| crystal | symmetry | system | functional | remark | result | experiment |
|---|---|---|---|---|---|---|
| rock-salt InTe | - | +1.2% biaxial strain in the (111) plane | TM | - | calculated VBM–CBM gap 0.0 eV | unstrained InTe (I4/mcm): band gap = 0.22 eV (polycrystal, optical absorption) |
| Cs4BeAs2 | R-3m | - | GGA-PBEsol | - | cell volume per atom 41 Å^3/atom | - |
| Sc2SrTe4 | P2/m | - | SevenNet-0 (machine-learned potential) | - | polycrystalline shear modulus in the Voigt-Reuss-Hill approximation 14.40 GPa; Young's modulus (Voigt–Reuss–Hill average) 37.05 GPa; Γ-point frequency of the computational cell's topmost phonon branch 196.1 cm-1; VRH Poisson's ratio 0.287; longitudinal sound velocity vl (polycrystalline) 3.180 km s⁻¹; transverse acoustic velocity vT in polycrystalline form 1.739 km s⁻¹ | - |
| AgIr2Zn4 | Cmmm | - | r²SCAN | - | electron-phonon resistivity at 300 K 6 μΩ·cm | - |
| Ba2O6SeSr | Fm-3m | - | PET-OMAD-S (machine-learned potential) | - | polycrystalline shear modulus in the Voigt-Reuss-Hill approximation 56.46 GPa; Young's modulus (Voigt–Reuss–Hill average) 145.2 GPa; VRH Poisson's ratio 0.285; longitudinal sound velocity vl (polycrystalline) 5.529 km s⁻¹; transverse acoustic velocity vT in polycrystalline form 3.030 km s⁻¹; elastic-constant Debye temperature TD 412.4 K | - |
| KInO2 | R-3m | - | SevenNet-l3i5 (machine-learned potential) | - | cell volume per atom 15 Å^3/atom | - |
| Mo4Ta | I4/mmm | - | PET-OMAD-S (machine-learned potential) | - | cell volume per atom 16 Å^3/atom | - |
| Al3As2In3P4 | P3m1 | - | r²SCAN | - | ρ_calc 4.061 g/cm³; ⟨dNN⟩ 2.447 Å; a-axis lattice constant 4.064 Å; cell parameter along the c axis 19.98 Å; mean bond length between the In site and its 4 nearest neighbours 2.547 Å | - |
| AgCs2F6Ga | P-3m1 | - | GGA-PBEsol | without LO-TO splitting | ω_max(Γ) 480 cm-1 | - |
| Hf2Zr2CN3 | P3m1 | - | SG4 | - | calculated VBM–CBM gap 0.0 eV | - |
| CaOsO4 | I41/a | - | PBEsol+SOC | - | calculated VBM–CBM gap 0.0 eV | - |
| chalcopyrite CuBSe2 | I-42d | +3% uniaxial strain along [110] | r²SCAN | - | strain energy 6.251 meV/atom; uniaxial stress (tension positive) 3.832 GPa | - |
| Ga3Ge3S2Sb3Se | P31m | - | r2SCAN+D3(BJ)-ATM | doubtful | ε∞ (isotropic average) 9.914; isotropically averaged refractive index n(λ → ∞) 3.149 | - |
| AlAsGa3NSb2 | Pm | - | r²SCAN | - | cell volume per atom 22 Å^3/atom | - |
| AsCa4P11 | P1 | -1% biaxial strain in the (100) plane | HSE | - | calculated VBM–CBM gap 1.8 eV | - |
| Ag3NbSe4 | P-43m | - | SCAN | doubtful: it includes the strain energy of another functional's geometry | formation energy -0.4 eV atom⁻¹ | - |
| Li3Na3Po2Te | Imm2 | +2.25% uniaxial strain along [001], other dimensions held | r²SCAN | - | total (electronic + ionic) dielectric constant 9 | - |
| ZnS | R3m | +4.5% biaxial strain in the (0001) plane, other dimensions held | rVV10 | - | calculated Eg^dir 1.404 eV | unstrained ZnS (sphalerite, F-43m): band gap = 3.6 eV |
| NbNi2TiZn2 | P-3m1 | - | SevenNet-0 (machine-learned potential) | - | elastic modulus C44 27.91 GPa; VRH Poisson's ratio 0.394; longitudinal sound velocity vl (polycrystalline) 5.149 km s⁻¹; transverse acoustic velocity vT in polycrystalline form 2.156 km s⁻¹; elastic-constant Debye temperature TD 301.9 K | - |
| Hg4SSe2Te | Cmmm | on the lattice of Eu4SSe2Te | r²SCAN | - | density of states within about 0.2 eV of the Fermi energy 0.667 states/eV per atom | - |
| GaTiZr2 | P4/mmm | - | r2SCAN+D3(BJ)-ATM | - | formation energy -0.3 eV atom⁻¹ | - |
| Cu2Ga2SeTe3 | C2 | -1.2% biaxial strain in the (001) plane | r2SCAN+SOC | - | strain energy 2.279 meV/atom; average in-plane stress (tensile positive) -1.181 GPa | - |
| HfK2O6W | Fm-3m | - | r²SCAN | doubtful | directionally averaged hole effective mass (harmonic mean) 1.535 mₑ | - |
| FeNb2 | P-3m1 | at 2.5 GPa | r²SCAN | - | softest optical mode frequency at q = 0 (negative if unstable) 179.9 cm-1 | - |